Y2PdPb (P21/m) / OFR2 (remark: doubtful: it includes the strain energy of another functional's geometry) / formation energy: -0.77 eV/atom
BaCaAu$_{6}$Ga$_{2}$ intermetallic (P4mm), 2/2 superlattice / AM05 / density of states within about 0.4 eV of the Fermi level: 0.411 states/eV per atom
VRu$_{2}$Zn intermetallic (P4/mmm) / r2SCAN meta-GGA / calculated band gap: 0.00 eV
SrAgBi intermetallic (P6$_{3}$mc) / r2SCAN meta-GGA / bulk modulus: 36 GPa
TaCoNiAl intermetallic (R$\bar{3}$m), 2/2 superlattice / EAM (force field) / bulk modulus: 132 GPa
cesium erbium sulfide CsErS$_{2}$ (R$\bar{3}$m) / HSE06 hybrid DFT / calculated band gap: 2.98 eV
CoInSn intermetallic (P4/nbm), 2/2 superlattice / r2SCAN meta-GGA / formation energy: 0.08 eV/atom
magnesia (MgO) (Fm$\bar{3}$m) / rigid-ion Morse (force field) / bulk modulus: 169 GPa [experimental value: bulk modulus 159.9 GPa]
GaAlCu$_{2}$Sr$_{2}$N$_{2}$ (P4mm), 1/1 superlattice / PBEsol+D3(BJ)-ATM / volume: 16.3 Å³/atom
tantalum manganese boride TaMn$_{2}$B (Cmcm) / mBEEF (remark: doubtful: it includes the strain energy of another functional's geometry) / formation energy: -0.28 eV/atom
Ca$_{4}$Pt$_{4}$AlCd intermetallic (Pmmn), 2/2 superlattice / r2SCAN meta-GGA / density of states within about 0.4 eV of the Fermi level: 0.397 states/eV per atom
NpO2F2, sheet, two layers, parallel, O over O / HSE03 / magnetic moment: 0.20 μB/atom
Zr$_{3}$Ti$_{3}$Sn$_{2}$ intermetallic (P$\bar{3}$m1), 2/2 superlattice / r2SCAN meta-GGA / density of states within about 0.4 eV of the Fermi level: 1.028 states/eV per atom
GaInY$_{2}$C$_{2}$O$_{2}$ (P3m1), 1/1 superlattice / DFT (PBEsol) / formation energy: -1.29 eV/atom
Nb$_{3}$Ta$_{2}$Mo$_{2}$ intermetallic (R$\bar{3}$m) / r2SCAN+D3(BJ) / density of states within about 0.4 eV of the Fermi level: 0.920 states/eV per atom
AgRu$_{4}$MoNbTi (P4mm), 2/2 superlattice / rSCAN / calculated band gap: 0.00 eV
vanadium molybdenum boride VMoB$_{3}$ (Amm2), 1/1 superlattice / r2SCAN meta-GGA / formation energy: -0.63 eV/atom
chalcopyrite cadmium silicon arsenide / mBJ / calculated band gap: 1.48 eV [experimental value: band gap 1.51 eV (chalcopyrite)]
Ac$_{2}$H$_{2}$ClFI$_{2}$ (R3m), 2/2 superlattice / rVV10 / volume: 25.9 Å³/atom
B19 WIr (Pmma) / r2SCAN meta-GGA / density: 20.88 g/cm³ / mean distance to the nearest neighbour: 2.726 Å / lattice constant a: 4.462 Å / lattice constant b: 2.772 Å / lattice constant c: 4.835 Å / mean distance from Ir to its 12 nearest neighbours: 2.768 Å [experimental value: a = 4.452, b = 2.76, c = 4.811 Å (diffraction, on the paper's own axes)]
Zn$_{2}$Ru$_{2}$Y$_{4}$BC (Pmma), 2/2 superlattice / r2SCAN meta-GGA / density: 6.047 g/cm³ / mean distance to the nearest neighbour: 2.403 Å / lattice constant a: 7.080 Å / lattice constant b: 3.889 Å / lattice constant c: 14.19 Å / mean distance from C to its 2 nearest neighbours: 1.945 Å
magnesium zinc arsenide Mg$_{2}$ZnAs$_{2}$ (P3m1) / WC / formation energy: -0.48 eV/atom
MnAl$_{2}$Ga intermetallic (P6$_{3}$/mmc) / DFT (PBEsol) / density: 5.127 g/cm³ / mean distance to the nearest neighbour: 2.473 Å / lattice constant a: 4.121 Å / lattice constant c: 7.868 Å / mean distance from Ga to its 3 nearest neighbours: 2.379 Å
Mn2Ir5Rh5 (Pmma), 2 + 2 superlattice / DFT (PBEsol) / density of states within about 0.4 eV of the Fermi level: 1.015 states/eV per atom / spin polarisation near the Fermi level: 21.59 % / largest spin moment on one atom: 2.508 μB